formula & symmetry & system & functional & remark & result & lab value \\
\hline
ordered SnS0.2Se0.8 & #166 & - & PBEsol & - & cell volume per atom 25.8 Å^3/atom & - \\
RuW2NbO8 & #65 & under uniaxial strain of +4.5% in the [001] direction, other dimensions fixed & PBE & doubtful & mean density of states in a window of roughly ±0.4 eV centred on E_F 0.347 states/eV per atom & - \\
TiRuO4 & #65 & - & PBEsol & - & a 6.441 angstrom; b 6.465 angstrom; c-axis length 3.008 angstrom; density 5.646 g/cc; avg. NN distance r_NN 1.954 angstrom; shortest center-to-vertex distance in the Ti coordination polyhedron 1.955 angstrom & - \\
SiGe & P63mc & -1.5% biaxial strain in the (11-20) plane & PBEsol & without LO-TO splitting & highest-frequency Γ mode without LO–TO splitting 491 cm^-1 & Si0.5Ge0.5 (diamond-type random alloy, Fd-3m): highest zone-centre phonon 490 cm⁻¹ (film, 300 K, Raman scattering) \\
TaWCo6 & #187 & - & PBEsol & - & mean density of states in a window of roughly ±0.2 eV centred on E_F 0.960 states/eV per atom & - \\
Ru2CoPdSi8 & #166 & - & PBE & - & cell volume per atom 14.8 Å^3/atom & - \\
K3LaI6 & #225 & at the lattice parameters of K3LaBr6 & r²SCAN & - & avg. NN distance r_NN 3.245 angstrom; average distance from the I site to its 2 nearest neighbors 2.998 angstrom & - \\
ferroelectric orthorhombic zirconia & - & uniaxially strained by +1.5% along [001] & PBE0@PBE & - & theoretical E_gap 6.53 eV & unstrained ZrO2 (phase not stated): band gap 5.8 eV \\
TiO2 (titanium dioxide) & #154 & -1.2% isotropic strain within the (11-20) plane & GFN1-xTB (tight binding) & doubtful & harmonic average of the effective mass of holes over crystal directions 2.670 m0 & unstrained TiO2 (anatase, I41/amd): hole mass 0.8 m_e \\
NiRu & #123 & - & PET-OMat-S (machine-learned potential) & - & cell volume per atom 12.3 Å^3/atom & - \\
VCuI2F & #12 & - & PBEsol & - & cell volume per atom 22.4 Å^3/atom & - \\
B4Ge & #166 & - & PBE & doubtful: it includes the strain energy of another functional's geometry & formation enthalpy 0.32 eV atom⁻¹ & - \\
Ga2AlAs2Sb & #8 & - & PBE & - & a 13.83 angstrom; b 4.174 angstrom; c-axis length 5.899 angstrom; density 4.718 g/cc; avg. NN distance r_NN 2.518 angstrom; conventional-cell β 115.1 ° & - \\
γ-silicon nitride & #227 & at 6 GPa & PBEsol & - & a 7.698 angstrom; density 4.085 g/cc; avg. NN distance r_NN 1.795 angstrom & Si3N4 (cubic spinel (c-Si3N4), Fd-3m) at ambient pressure: a = 7.735 Å (300 K, synchrotron x-ray powder diffraction); Si3N4 (γ, Fd-3m) at ambient pressure: density 3.93 g/cm³ (structural data) \\
ZrSiC2 & R3m & +2.4% biaxial strain in the (0001) plane & PET-MAD-S 1.6 (machine-learned potential) & - & cell volume per atom 13.9 Å^3/atom & - \\
W3MoSe8 & P-6m2 & -0.5% biaxial strain in the (0001) plane & PBE+D3(BJ) & - & out-of-plane strain normal to (0001) 0.202 % & - \\
rutile hafnium oxide & - & - & PBEsol & - & density 9.444 g/cc; avg. NN distance r_NN 2.076 angstrom; a 4.811 angstrom; c-axis length 3.198 angstrom; minimum nearest-neighbour distance for Hf 2.076 angstrom & HfO2 (phase not stated): density 10 g/cm³ \\
CdSn2GeO4 & #8 & - & rev-vdW-DF2 & - & average distance from the Cd site to its 4 nearest neighbors 2.336 angstrom & - \\
GeSe & Ibam & - & rev-vdW-DF2 & - & formation enthalpy -0.15 eV atom⁻¹ & GeSe (Pnma): formation enthalpy -0.261 eV/atom (298.15 K, fluorine combustion calorimetry) \\
Al8AsPSb6 & #38 & sheared by +5.4% between the [001] and [100] axes & r²SCAN & - & m_e* 0.23 m0 & - \\
Ca3NiReSe7 & #107 & at 1.5 GPa & PBEsol & - & cell volume per atom 22.0 Å^3/atom & - \\
ordered W0.75Mo0.25Te2 & #6 & at 4 GPa & PBEsol & - & mean density of states in a window of roughly ±0.4 eV centred on E_F 0.312 states/eV per atom & - \\
MoNb2N3 & #12 & - & r²SCAN & - & density 8.401 g/cc; avg. NN distance r_NN 2.152 angstrom; a 14.04 angstrom; b 3.017 angstrom; c-axis length 6.284 angstrom; conventional-cell β 105.9 ° & - \\
TeMoO6 & #25 & - & r²SCAN & doubtful: it includes the strain energy of another functional's geometry & formation enthalpy -1.45 eV atom⁻¹ & - \\